DFT results

Compound & Space group & System & Method & Remark & Result & measured \\
\hline
Cd4P6ICl & C2 & +1.6% biaxial strain in the (010) plane & DFT (r2SCAN) & - & direction-averaged hole mass m$_h$ (harmonic mean) 0.566 mₑ; strain energy 2.675 meV per atom; average of the two in-plane principal stresses (tension taken as positive) 1.279 GPa & - \\
RhIrO$_4$ & Cmmm & +2% biaxial strain in the (100) plane & PET-MAD-S 1.6 (machine-learned potential) & - & strain energy 14.76 meV per atom; average of the two in-plane principal stresses (tension taken as positive) 10.68 GPa & - \\
cubic yttrium(III) oxide & Ia$\bar{3}$ & -2% biaxial strain in the (001) plane & DFT (PBEsol) & - & mean atomic volume 14.4 A^3/atom & unstrained Y2O3 (Ia-3): volume = 14.89 Å³/atom (diffraction) \\
MgZn$_4$O$_5$ & P3m1 & P3m1 order with 10% unlike pairs & DFT (r2SCAN) & - & ΔE$_f$ -1.91 eV atom⁻¹ & - \\
BST50 & Fm$\bar{3}$m & - & DFT (r2SCAN) & doubtful: it includes the strain energy of another functional's geometry & ΔE$_f$ -3.43 eV atom⁻¹ & - \\
PtCo$_3$GeSi$_3$ & Pm & +1.2% biaxial strain in the (001) plane & MACE-MPA-0 (machine-learned potential) & - & mean atomic volume 13.1 A^3/atom & - \\
Pb3W2O9 & R-3c & - & DFT (LDA) & - & ΔE$_f$ -1.99 eV atom⁻¹ & - \\
Hf$_3$Zr$_3$Al$_2$N$_2$ & Amm2 & +3.6% biaxial strain in the (100) plane & DFT (PBE) & - & DOS within ~0.2 eV of E$_F$ 0.533 states/eV per atom & - \\
Ge$_3$SiO$_8$ & Pmm2 & - & PW91 & doubtful: it includes the strain energy of another functional's geometry & ΔE$_f$ -1.80 eV atom⁻¹ & - \\
Cd$_2$SnGeO$_6$ & R3 & +1.6% biaxial strain in the (0001) plane & MACE-MPA-0 (machine-learned potential) & - & strain energy 6.167 meV per atom; average of the two in-plane principal stresses (tension taken as positive) 4.792 GPa & - \\
SnGe$_2$Si$_3$N$_8$ & Pm & -3% uniaxial strain along [100], other dimensions held & HSE06@PBE & - & calculated E$_g$ 4.12 eV & - \\
Mo$_4$S$_5$Se$_3$ & P3m1 & -1.2% biaxial strain in the (0001) plane & GFN1-xTB (tight binding) & doubtful: it relaxed to a cell whose proportions differ from the given one's by over 8% & direction-averaged hole mass m$_h$ (harmonic mean) 1.109 mₑ; strain energy 2.960 meV per atom; average of the two in-plane principal stresses (tension taken as positive) -2.160 GPa & - \\